DFT results

In experiments on unstrained Cr2ZnO4 (cubic spinel, Fd-3m), the highest zone-centre phonon is 688 cm⁻¹ (single crystal, 300 K, Raman scattering). Within MACE-MPA-0 (machine-learned potential), zincochromite (Cr2ZnO4) (+2.4% biaxial strain in the (001) plane, other dimensions held) (remark: not the ground state; without LO-TO splitting) is found to have a top optical phonon of 568 cm⁻¹.

SnGeSiO6 (P2) was studied in rigid-ion Morse (force field) (remark: without LO-TO splitting), where its top optical phonon equals 1050 cm⁻¹.

Within PBEsol, elpasolite YLiCs2Cl6 (Fm-3m) (remark: without LO-TO splitting) is found to have a top optical phonon of 282 cm⁻¹.

PdCo3Si4 (R3) was studied in PET-OMat-S (machine-learned potential) (remark: without LO-TO splitting), where its top optical phonon equals 394 cm⁻¹.

Within MACE-MPA-0+D3(BJ) (machine-learned potential), ordered ZnGa0.5Al1.5O4 (Cm) (remark: without LO-TO splitting) is found to have a top optical phonon of 825 cm⁻¹.

Within EAM (force field), CuCo (P4/nmm) (remark: without LO-TO splitting) is found to have a top optical phonon of 300 cm⁻¹.

Within PET-OMAD-S (machine-learned potential), WMoRu6 (P-6m2) (remark: without LO-TO splitting) is found to have a top optical phonon of 255 cm⁻¹.

Within PBE, ordered Na0.5Li0.5Cl (P4/mmm) (-4.5% biaxial strain in the (001) plane) (remark: without LO-TO splitting) is found to have a top optical phonon of 282 cm⁻¹.

Within PBE, a sheet of PtSnSe2S2 (+3% biaxial strain in its plane) (remark: without LO-TO splitting) is found to have a top optical phonon of 310 cm⁻¹.

Within PBEsol, CuRuMo2 (P4mm) (remark: without LO-TO splitting) is found to have a top optical phonon of 231 cm⁻¹.

CuAu-type BiNa was studied in PBEsol (remark: without LO-TO splitting), where its top optical phonon equals 161 cm⁻¹.

ordered Sr0.5Ca0.5TiO3 (I-42m) (+4.5% shear strain between [100] and [001]) was studied in rigid-ion Morse (force field) (remark: without LO-TO splitting), where its top optical phonon equals 881 cm⁻¹.

As measured, WS2 (P63/mmc) has a highest zone-centre phonon of 438 cm⁻¹ (at 300 K, by infrared reflectance, on a pressed pellet). WS2 (P6_3/mmc) (+3.6% biaxial strain in the (0001) plane, other dimensions held) was studied in PBE+D3(BJ) (remark: without LO-TO splitting), where its top optical phonon equals 418 cm⁻¹.

Within LDA, Ga3P2As (P3m1) (remark: without LO-TO splitting) is found to have a top optical phonon of 373 cm⁻¹.

TiSiO4 (P-3m1) was studied in rigid-ion Morse (force field) (remark: without LO-TO splitting), where its top optical phonon equals 1113 cm⁻¹.

AgK5Te3 (P-62m) was studied in r2SCAN+rVV10 (remark: without LO-TO splitting), where its top optical phonon equals 149 cm⁻¹.

Sc2SeTe2 (R3m) was studied in LDA (remark: without LO-TO splitting), where its top optical phonon equals 267 cm⁻¹.

A sheet of WSeTe (+3% biaxial strain in its plane) was studied in MACE-MPA-0 (machine-learned potential) (remark: without LO-TO splitting), where its top optical phonon equals 250 cm⁻¹.

Experimentally, TiSr2O4 (I4/mmm) has a highest zone-centre phonon of 578 cm⁻¹ (powder, Raman). Ruddlesden-Popper TiSr2O4 was studied in SevenNet-0 (machine-learned potential) (remark: without LO-TO splitting), where its top optical phonon equals 543 cm⁻¹.

ordered Cd0.25Hg0.75Te (P-4m2) (+1.5% shear strain between [100] and [001]) was studied in PET-OMat-S (machine-learned potential) (remark: without LO-TO splitting), where its top optical phonon equals 136 cm⁻¹.

AuLi3 (Fm-3m) was studied in revPBE (remark: without LO-TO splitting), where its top optical phonon equals 390 cm⁻¹.

PdZrS4 (P2/m) (+1.2% biaxial strain in the (100) plane) was studied in r2SCAN+rVV10 (remark: without LO-TO splitting), where its top optical phonon equals 333 cm⁻¹.

Experimentally, Li2O (Fm-3m) has a highest zone-centre phonon of 520 cm⁻¹ (antifluorite, powder, Raman spectroscopy). antifluorite Li2O was studied in LAK (remark: doubtful; without LO-TO splitting), where its top optical phonon equals 403 cm⁻¹.

Within PBEsol, cubic Cs3AlF6 (Fm-3m) (remark: without LO-TO splitting) is found to have a top optical phonon of 548 cm⁻¹.

A sheet of MoSSe (+3.6% uniaxial strain along a shortest lattice vector, other dimensions held) was studied in PBE (remark: without LO-TO splitting), where its top optical phonon equals 421 cm⁻¹.

Within PBE, ordered ZnS0.25Se0.5Te0.25 (P3m1) (remark: without LO-TO splitting) is found to have a top optical phonon of 300 cm⁻¹.

A sheet of Hf2ZrS2Se4 (+2.25% uniaxial strain in its plane, at right angles to a shortest lattice vector) was studied in PBEsol (remark: without LO-TO splitting), where its top optical phonon equals 297 cm⁻¹.

Within BLYP, a sheet of VSSe (+1% biaxial strain in its plane) (remark: without LO-TO splitting) is found to have a top optical phonon of 366 cm⁻¹.

Within MACE-MPA-0 (machine-learned potential), TaSiCSn (P3m1) (remark: without LO-TO splitting) is found to have a top optical phonon of 736 cm⁻¹.

Within PBE, Al2InSc3N6 (P4mm) (-0.8% biaxial strain in the (001) plane) (remark: without LO-TO splitting) is found to have a top optical phonon of 778 cm⁻¹.

rocksalt HfC (-3% uniaxial strain along [001], other dimensions held) was studied in PBE (remark: without LO-TO splitting), where its top optical phonon equals 530 cm⁻¹.

Ga2AlP3 (Imm2) was studied in PBE (remark: without LO-TO splitting), where its top optical phonon equals 424 cm⁻¹.